Simulation summary

* Mg2Zn2S3Te [R3m]: TM (remark: doubtful: the cell isn't fully relaxed) atomic volume 23.0 Å³/atom
* damiaoite (PtIn$_2$), +1.5% uniaxial strain along [110]: SCAN+rVV10 atomic volume 21.3 Å³/atom; vs expt.: unstrained PtIn2 (Fm-3m): volume = 21.48 Å³/atom (diffraction)